{"compound": "Al2GaSb3", "space_group": "P3m1, no. 156", "method": "LDA", "calculated lowest direct band-gap energy E_dir [eV]": 0.608}
{"compound": "WZ aluminium arsenide", "method": "SCAN", "cell volume per atom [Å³/atom]": 22.8, "measured": "AlAs (F-43m): volume = 22.67 Å³/atom (diffraction)"}
{"compound": "D88 pentavanadium trisilicide", "method": "GGA-PBE", "spin polarisation near the Fermi level [%]": 1.04, "largest local magnetic moment (spin contribution) [μB]": 0.261}
{"compound": "rock-salt lanthanum monoarsenide", "system": "+1.5% uniaxial strain along [110]", "method": "GGA-PBE", "remark": "doubtful", "density of states within about 0.2 eV of the Fermi energy [states/eV per atom]": 0.102}
{"compound": "NbTaK2O6", "space_group": "P4/mmm, no. 123", "method": "GGA-PBEsol", "frequency of the lowest Γ-point optical mode (negative values denote imaginary frequencies) [cm-1]": -172.5, "mean clamped-ion dielectric constant": 6.019, "n_avg (long-wavelength limit, mean over directions)": 2.453, "measured": "KTa0.5Nb0.5O3 (alloy): refractive index = 2.275 (film, at 488 nm)"}
{"compound": "Ni2RuCoGe4", "space_group": "Pm, no. 6", "method": "GGA-PBEsol", "cell volume per atom [Å³/atom]": 13.4}
{"compound": "GaIn3Te2Se2", "space_group": "P3m1, no. 156", "system": "+0.8% biaxial strain in the (0001) plane", "method": "HSE06@PBE", "remark": "doubtful: a single step from semilocal orbitals may not be sound here", "calculated band gap Eg [eV]": 0.27}
{"compound": "Hf2CaSrO6", "space_group": "P4/mmm, no. 123", "method": "GGA-PBEsol", "CBM effective mass [m_0]": 0.47}
{"compound": "ordered AlP0.75As0.25", "space_group": "Amm2, no. 38", "system": "-1.2% biaxial strain in the (001) plane", "method": "PBE0@PBE", "calculated lowest direct band-gap energy E_dir [eV]": 2.759}
{"compound": "ZrTi2CN2", "space_group": "P3m1, no. 156", "system": "-1% uniaxial strain along [1-100]", "method": "r²SCAN", "lattice parameter a [Å]": 3.094, "unit-cell edge length c [Å]": 7.622, "density [g/cc]": 5.928, "avg. NN distance rNN [Å]": 2.158, "shortest bond length from C to its first coordination sphere [Å]": 2.142, "longest C bond length in the first coordination shell [Å]": 2.264}
{"compound": "lacunar spinel GaV4Se8", "space_group": "F-43m, no. 216", "method": "GGA-PBEsol", "density of states within about 0.4 eV of the Fermi energy [states/eV per atom]": 0.441, "spin polarisation near the Fermi level [%]": -3.87, "largest local magnetic moment (spin contribution) [μB]": 1.237}
{"compound": "CrP (chromium(III) phosphide)", "space_group": "P63/mmc, no. 194", "system": "on the lattice of CrAs", "method": "GGA-PBEsol", "density of states within about 0.2 eV of the Fermi energy [states/eV per atom]": 0.636, "spin polarisation near the Fermi level [%]": 26.25, "largest local magnetic moment (spin contribution) [μB]": 2.356}